Simulation summary

* Ga1 Pu1 Rh1 (space group P-62m, no. 189): PBEsol (remark: not the ground state) density of states within about 0.2 eV of the Fermi level 2.458 states/eV per atom, spin polarisation near the Fermi level 70.36 %, largest spin moment on one atom 4.665 μB
* Be1 Cd1 Hg1 Se3 (space group P3m1, no. 156), ε_biax = -0.5% in the (0001) plane: ωB97X calculated band gap 5.6 eV
* ordered In₀.₃₇₅Ga₀.₁₂₅Al₀.₅Sb₀.₁₂₅As₀.₈₇₅ (space group Pm, no. 6), +3.6% biaxial strain in (100), no Poisson relaxation: LDA calculated band gap 0.0 eV
* BaAlGeH (space group P3m1): LDA mean electron effective mass 0.25 m_e
* Mo1 S4 Se4 V3 (space group P3m1, no. 156): SCAN+rVV10 (remark: doubtful: it includes the strain energy of another functional's geometry) formation energy -0.8 eV/atom
* Al1 Fe2 La1 O6 (space group P4/mmm, no. 123): revTPSS density of states within about 0.2 eV of the Fermi level 0.410 states/eV per atom, spin polarisation near the Fermi level -39.95 %, largest spin moment on one atom 2.696 μB
* Hf1 Mo1 Se6 Zr1 (space group R3, no. 146): optB88-vdW density of states within about 0.2 eV of the Fermi level 0.433 states/eV per atom, spin polarisation near the Fermi level 59.02 %, largest spin moment on one atom 1.458 μB
* delta-WN (space group P-6m2), +6.75% shear strain between [0001] and [1-100]: HSE03 calculated band gap 0.0 eV
* melilite-type Ba₂CdGe₂O₇, constrained to the Ba₂CuGe₂O₇ lattice: r2SCAN mean distance to the nearest neighbour 1.932 Å, mean distance from the Cd site to its 4 nearest neighbours 2.141 Å
* HfZrMg4 (space group Immm): MACE-MPA-0 (machine-learned potential) bulk modulus 57 GPa
* cinnabar-type HgO, ε_biax = -0.75% in the (10-10) plane: PET-OMat-S+D3(BJ) (machine-learned potential) volume 17 Å³/atom; vs experiment: unstrained HgO (Imm2): volume = 16.13 Å³/atom (diffraction)
* Ba2OsCoO6 (space group Fm-3m): MACE-MPA-0 (machine-learned potential) (remark: not the ground state) shear modulus (Hill average) 44.10 GPa, Young's modulus (Hill average) 116.1 GPa, elastic constant C11 139.2 GPa, elastic constant C12 88.14 GPa, elastic constant C44 63.55 GPa, Poisson's ratio (Hill average) 0.316
* Mo4 Pt1 Rh1 (space group F-43m, no. 216): PET-OMat-S (machine-learned potential) shear modulus (Hill average) 54.85 GPa, Young's modulus (Hill average) 151.9 GPa, elastic constant C11 311.7 GPa, elastic constant C12 174.0 GPa, elastic constant C44 47.09 GPa, Poisson's ratio (Hill average) 0.385
* C1 Ge1 La1 Si1 W2 (space group P4mm, no. 99), constrained to the LaCr₂SiGeC lattice: PBEsol bulk modulus 300 GPa
* B2 Pt3 Y1 (space group P6/mmm, no. 191): MACE-MPA-0 (machine-learned potential) volume 14 Å³/atom
* Cd1 Li2 S1 Te1 (space group P3m1, no. 156): HSE06 calculated band gap 2.5 eV